Task: estimate the PBEsol result for B2 nickel monoaluminide [Pm-3m] ((111) in-plane biaxial strain of +1.6%, no out-of-plane cell relaxation).
Answer: calculated band gap 0.00 eV
When unstrained NiAl (CsCl structure, Pm-3m) is measured, the band gap is 0 eV (metallic, no gap).

Task: estimate the GW (G0W0@PBE) result for RbNaS [P4/nmm].
Answer: calculated band gap 4.05 eV

Q: What does RPBE give for palladium disulfide [Pa-3] (at the lattice parameters of PdSe2)?
A: The calculated band gap is 0.00 eV.
In the lab, unstrained PdS2 (Pbca) shows a band gap of 0.8 eV (powder, upper end of quoted experimental range 0.7-0.8 eV).

Task: estimate the rev-vdW-DF2 result for W3MoSe4Te4 [P3m1] (remark: doubtful: the gap is so narrow that the bands may be crossed or inverted).
Answer: calculated band gap 0.12 eV

Task: estimate the LDA (VWN) result for ZrSn4S10 [P-3m1] ((0001) plane strained biaxially by -1.6%).
Answer: calculated band gap 0.73 eV

Task: estimate the HSE06@PBE result for rubidium aluminate [Fd-3m] ((001) plane strained biaxially by +0.8%).
Answer: calculated band gap 5.07 eV

Q: What does PBEsol give for a sheet of NiBiSbTe4?
A: The calculated band gap is 0.00 eV.

Task: estimate the rSCAN result for ZrTa7C8 [P2/m] (at a pressure of 7.5 GPa).
Answer: calculated band gap 0.00 eV

Task: estimate the r2SCAN result for ZrVTe8 [P422].
Answer: calculated band gap 0.00 eV

Q: What does WC give for MnPd3 [Pm-3m] (at the lattice parameters of MnNi3)?
A: The calculated band gap is 0.00 eV.

Q: What does LDA give for Li2MgSn [Fm-3m] (at the lattice parameters of Li2MgPb)?
A: The calculated band gap is 0.00 eV.

Q: What does LDA give for 1T-HfSe2 [P-3m1] (remark: doubtful: the gap is so narrow that the bands may be crossed or inverted)?
A: The calculated band gap is 0.14 eV.
Measurements on HfSe2 (P-3m1) find a band gap of 1.13 eV.

Q: What does PBEsol give for CuAu-I AlInAs2?
A: The calculated band gap is 0.64 eV.

Q: What does GW (G0W0@PBE) give for MgSiO3 [R3c]?
A: The calculated band gap is 8.22 eV.
Experiment gives MgSiO3 (enstatite, Pbca) a band gap of 8.8 eV (300 K, normal-incidence specular reflectance).

Q: What does LDA give for AlBN2 [R3m] (at a pressure of 10 GPa)?
A: The calculated band gap is 3.02 eV.

Task: estimate the PBE result for MgZnTe2O8 [P2] (at the lattice parameters of MgZnW2O8).
Answer: calculated band gap 1.05 eV